DFT results

Compound, Space group, Theory, Remark, Calculated band gap [eV], expt.
Ca2MnSe3, Cmcm, HSE06, -, 2.7, -
P2Te2O9, Cc, HSE06, -, 5.1, band gap 4.3 eV
Ba4HfN4, P-1, HSE06, -, 1.8, -
Mn7Sb10O18Br8, P-1, HSE06, -, 3.1, -
YCrO3, R-3c, HSE06, -, 4.5, -
CaFeAmO4, Cmc21, HSE06, -, 2.8, -
SmHP4O12, P-1, HSE06, 4f levels left out, 7.9, -
Magnéli phase Ti5O9, -, HSE06, -, 1.3, -
Y8NiSe4S3, R-3m, HSE06, -, 0.0, -
LiCrBO3, P-1, r²SCAN+U, -, 2.1, -
CsAgMnCl4, P21/m, HSE06, -, 4.4, -
C17H13NO, P-1, HSE06, -, 2.9, -
C2H6MgO6, P21/c, HSE06, -, 6.9, -
Ba4Ir2O9, P-3m1, HSE06, -, 0.0, -
Mg2TaAl5, I4/mmm, r²SCAN, -, 0.0, -
ScNi5Al4, P4/mmm, r²SCAN, -, 0.0, -
Rb2MnPdBr6, Fm-3m, HSE06, -, 1.0, -
PrNdCu2O2S2, P4mm, r²SCAN, 4f levels left out, 2.1, -
LaYRh2In4, Amm2, r²SCAN, -, 0.0, -
ThNCl, P4/nmm, HSE06, -, 3.6, band gap 3.79 eV (UV-vis diffuse reflectance)
Ca2MgV2O8·2H2O, P-1, HSE06, -, 5.3, -
Cs3SrCa2F9, P-3m1, HSE06, -, 8.9, -
NiTe2O5, Pnma, HSE06, -, 3.9, -
K3PuZr2Te6, C2/m, r²SCAN+rVV10, -, 0.0, -
CaTaBO5, C2/c, HSE06, -, 4.9, -
TcOI2, Immm, r²SCAN+rVV10, -, 0.0, -
PbNp2Br8, C2/m, HSE06, -, 3.1, -
C4H16Ga2MnN4S4, C2/c, HSE06, -, 4.1, -
C4H11NO3S, P21/c, HSE06, -, 7.5, -
TlMnSnBr5, C2/c, HSE06, -, 3.3, -
Pd5SnSe2, I4/mmm, HSE06, -, 0.0, -
α-Zn2V2O7, C2/c, GW (G0W0 from r²SCAN), -, 4.6, -